Computed values

Pt5S5Se4Te [P3m1], neutral O interstitial, 45-atom supercell by r2SCAN+D3(BJ) -> max. displacement of host atoms 0.303 Å
fergusonite NbGdO4 by revPBE0 -> computed largest E_g near the Fermi energy 5.933 eV, computed HOMO-LUMO energy gap ΔE_HL 5.933 eV, maximum spin magnetic moment on a single atom 6.838 μ_B; vs experimental value: band gap 4.93 eV (monoclinic fergusonite, powder, UV-vis diffuse reflectance)
IrV7 [Im-3m] by DFT (PBEsol) -> volume per atom 12.9 A^3/atom
roquesite (InCuS2), Fe-for-In substitution, substituted fraction x = 1/8 by r2SCAN+rVV10 -> energy of substitution 0.65 eV
Ni2FeGeO6 [R3], neutral vacant Fe site, 40-atom host supercell, chemical potentials taken from the elemental phases by r2SCAN meta-GGA -> defect formation enthalpy ΔH_f 4.70 eV
AlKFr2Cl6 [Fm-3m], (1 1 0) surface, 15.0 Å thick film by HSE06 hybrid DFT -> ionization energy 7.15 eV
ZnCd3S3Se [Cm], (0 1 0) surface, 6.1 Å thick film by optB88-vdW -> E_vac − E_CBM 4.24 eV
In4SiCS2 [I-42m] by DFT (PBEsol) -> electron effective mass 0.06 m_e
AgPd6Mn2 [C2/m] by PET-OMat-S (machine-learned potential) (remark: not the ground state) -> shear modulus (VRH average) 46.60 GPa, Young's modulus (Voigt–Reuss–Hill average) 124.3 GPa, polycrystalline Poisson's ratio ν (Hill average) 0.333, polycrystalline longitudinal sound velocity 4.273 km s⁻¹, transverse wave speed c_T in a polycrystalline solid 2.136 km s⁻¹, Debye characteristic temperature from elastic data 286.3 K
zinc-blende GaP [F-43m], Co substituting for Ga, 1 in 27 by r2SCAN meta-GGA -> lattice parameter along the a axis 5.440 Å, average distance from the dopant site to its 4 nearest neighbors 2.265 Å, per-atom volume change ΔV/V_0 -0.633 %
Al3PdCo2Zr3 [P-62m] by MACE-MPA-0 (machine-learned potential) (remark: without LO-TO splitting) -> maximum zone-center phonon frequency (no LO-TO splitting) 314 1/cm
InY3Bi4O12 [P1] by rSCAN (remark: doubtful: it includes the strain energy of another functional's geometry) -> ΔH_mix relative to BiInO3 (Pna21) and BiYO3 (Pna21) 3.479 meV per atom
K2H2AlOF5 [Cmcm], Sn-for-Al substitution, substituted fraction x = 1/4 by HSE06 hybrid DFT (remark: doubtful: differences from other cells or methods may come from unequal k-meshes, smearings or other settings) -> maximum spin magnetic moment on a single atom 0.255 μ_B
In3Hg2Ag3Te6Se2 [P1] by DFT (PBEsol) -> ΔH_mix relative to Ag3Hg2In3Te8 (P-4) and Ag3Hg2In3Se8 (P-4) 8.200 meV per atom
Bi3Sb3S4Te5 [P1], Pb-for-Bi substitution (next to 3 S and 3 Te), substituted fraction x = 1/6 by r2SCAN+D3(BJ) -> energy of substitution -0.02 eV
NbTi3N [Pm-3m], neutral vacant N site, 35-atom host supercell, chemical potentials taken from the elemental phases by r2SCAN+D3(BJ)+SOC -> defect formation enthalpy ΔH_f 4.68 eV
Cu8Se [I4/mmm], (1 0 0) surface, 3.9 Å thick film by optPBE-vdW (remark: doubtful: it includes the strain energy of another functional's geometry) -> specific surface energy 1.50 J/m2
Na4InBr5 [I4/m], (100) surface, 14.4 Å film by r2SCAN+D4 -> ionization energy 4.06 eV
In2Cu2SiS6 [Cc], neutral vacant Cu site (site 1 of 2), 44-atom supercell by HSE06 hybrid DFT (remark: doubtful) -> net μ_spin per cell 1 μ_B
TiCaN2 [Pmmn], (1 0 0) surface, 9.0 Å thick film by DFT-LDA -> ionization energy 4.02 eV
SrPdIn [Pnma], (001) surface, 16.9 Å film by DFT (PBEsol) -> electronic density of states near the Fermi level (within about 0.2 eV) 0.590 states/eV per atom
NaCNS [Pnma], Cl-for-S substitution, substituted fraction x = 1/8 by DFT (PBEsol) -> energy of substitution 1.30 eV
Ba2BiTaO6 [R-3], Zr substituting for Ta, 1 in 4 by r2SCAN meta-GGA (remark: doubtful: the moment doesn't fit the electron count, so bands are partly filled on this k-mesh) -> net μ_spin per cell 0.767 μ_B, maximum spin magnetic moment on a single atom 0.049 μ_B
La2FeCoO6 [R-3] by MS1 -> maximum spin magnetic moment on a single atom 3.979 μ_B